Calculated properties

compound  space group  method  remark  calculated band gap Eg [eV]  expt.
Sr3Ga2O6  I4/mmm  HSE06+D3  -  3.0  -
MgZrN₂ (magnesium zirconium nitride)  I4₁/amd, no. 141  HSE06 hybrid DFT  -  1.6  -
SrGa₂As₂ (strontium gallium arsenide)  P2/m, no. 10  TASK  -  1.1  -
Cu3AsS4  I-42m  HSE06 hybrid DFT  -  0.7  band gap = 1.2 eV
GdC₂ (gadolinium carbide)  I4/mmm, no. 139  r2SCAN meta-GGA  -  0.0  -
Sn₃As₂Te₂S₄  R3̄m, no. 166  r2SCAN+rVV10  -  0.1  -
chalcopyrite MgSiAs2  I-42d  G0W0 with spin-orbit coupling  -  2.0  band gap = 1.83 eV
Y₈Sc₁₈VN₂₇ (yttrium scandium vanadium nitride)  C2/m, no. 12  r2SCANh  -  0.7  -
K₂MoS₄ (potassium molybdenum sulfide)  Pnma, no. 62  HSE06 hybrid DFT  -  2.2  -
SrAl2O4  P21  HSE06 hybrid DFT  -  6.0  optical gap = 6.5 eV (onset of fundamental absorption in VUV spectra)
PmTiSbO₆  P312, no. 149  HSE06 hybrid DFT  4f levels left out  4.8  -
Mo₁₃O₃₃ (molybdenum oxide)  C2, no. 5  r2SCAN meta-GGA  -  0.0  -
IrSn₃S (iridium tin sulfide)  C2/c, no. 15  HSE06 hybrid DFT  -  0.4  -
Sr₂Pt₃CuSi₄ (strontium platinum copper silicide)  P4̄m2, no. 115  r2SCAN meta-GGA  -  0.0  -
K₂MgCl₄ (potassium magnesium chloride)  I4/mmm, no. 139  r2SCAN meta-GGA  -  5.7  -
ReTe2  P-1  evGW0  -  1.1  -